Calculated properties

Compound; Symmetry; Case; Method; Remark; Result; observed
MgAg6Zn; P4/mmm; neutral Ag vacancy (next to 8 Ag and 4 Zn), 32-atom cell; PBEsol; -; density of states within about 0.4 eV of the Fermi level 0.292 states/eV per atom; -
Ag1 Cr1 K3 O8 Se1; P3m1, #156; -; PBE+U; doubtful: it includes the strain energy of another functional's geometry; energy of mixing from K3AgCr2O8 and K3AgSe2O8 in the P-3m1 structure -0.581 meV/atom; -
rutile HfO2; P4_2/mnm, #136; (100) slab, 9.7 Å thick film; PBEsol; -; calculated smallest direct gap 4.068 eV; bulk HfO2 (monoclinic, P21/c): smallest direct gap 5.61 eV (powder, 300 K, diffuse reflectance)
Cs2SnI6 double perovskite; -; (111) slab, 7.0 Å thick film; PET-OMat-S (machine-learned potential); -; surface energy 0.02 J/m²; -
In3 O6 Sc1; R3, #146; -; PBEsol; doubtful; hole mass (harmonic mean over directions) 1.936 m_e; -
Ag1 O3 Sb1; Fd-3m, #227; P at the Sb position (P_{Sb}), substitution level 1/8; HSE06; -; "calculated widest gap near the Fermi level 1.805 eV; calculated gap between filled and empty levels 1.805 eV"; undoped Ag1 O3 Sb1 (Fd-3m): band gap 2.3 eV (powder, spectroscopic ellipsometry)
B1 N1; P-6m2, #187; isolated sheet, N = 4 layers; HSE06; doubtful; electron affinity 0.93 eV; B1 N1 (cubic, F-43m): electron affinity -0.3 eV
Al1 As1 Ga2 Sb2; -; film with its surfaces parallel to the (010) planes, approximately 9 Å in thickness, {100}-oriented in the parent tetragonal frame, phosphorus in place of the outermost arsenic; TPSS; -; ionization potential 4.70 eV; -
C5 Ge3 Pb2 Si4 Sn2; Pm, #6; -; PBEsol; -; volume 17.5 Å³ per atom; -
C1 Nb1 W1; P3m1, #156; (11-20) slab, 7.7 Å thick film; PBEsol; -; density of states within about 0.2 eV of the Fermi level 0.754 states/eV per atom; -
N4 Nb2 Ta1 Ti1; P3m1, #156; C at the N position (C_{N}) (next to 3 Ta and 3 Ti), 25% C-doped, under +1.5% (0001) epitaxial strain; PBEsol; -; "lattice constant a 2.990 Å; lattice constant c 10.72 Å; mean distance from the doped site to its 6 nearest neighbours 2.140 Å; change in volume per atom -0.209 %"; -
Al1 Ga1 N1 P1; P3m1, #156; (11-20) slab, 8.7 Å thick film; HSE03; -; calculated band gap 1.35 eV; -